Calculated properties

Within HSE06, Cl6 Ge1 Zn2 in Pna2<sub>1</sub> is found to have a calculated E<sub>gap</sub> of 5.2 eV.

Al2 As3 Ga1 in Imm2 was studied in r2SCAN, where its calculated E<sub>gap</sub> equals 1.8 eV.

Within HSE06, Ag1 Cd1 Li1 Se4 Sn1 in I-4 is found to have a calculated E<sub>gap</sub> of 1.6 eV.

C3 Ca2 Mg1 O9 in P-3c1 was studied in DD-r²SCANH, where its calculated E<sub>gap</sub> equals 9.5 eV.

Within HSE06, Er1 In1 O3 in Ibca (remark: 4f levels left out) is found to have a calculated E<sub>gap</sub> of 3.6 eV.

Within r²SCAN+U, Ba2 Ni1 O6 W1 in Fm-3m is found to have a calculated E<sub>gap</sub> of 3.6 eV. In the lab, it shows a band gap of 3.2 eV (powder, UV-visible diffuse reflectance).

Pt3 S4 Tl2 in Fddd was studied in HSE06, where its calculated E<sub>gap</sub> equals 1.5 eV.

K3Na2LiAsP17 in P1 was studied in HSE06, where its calculated E<sub>gap</sub> equals 2.3 eV.